C2H6NO4RbS2 (P21/c): theory against experiment

Volume. Calculations give 11.8 Å³/atom with r2SCAN+rVV10. Measurements give 12.09 Å³/atom (diffraction).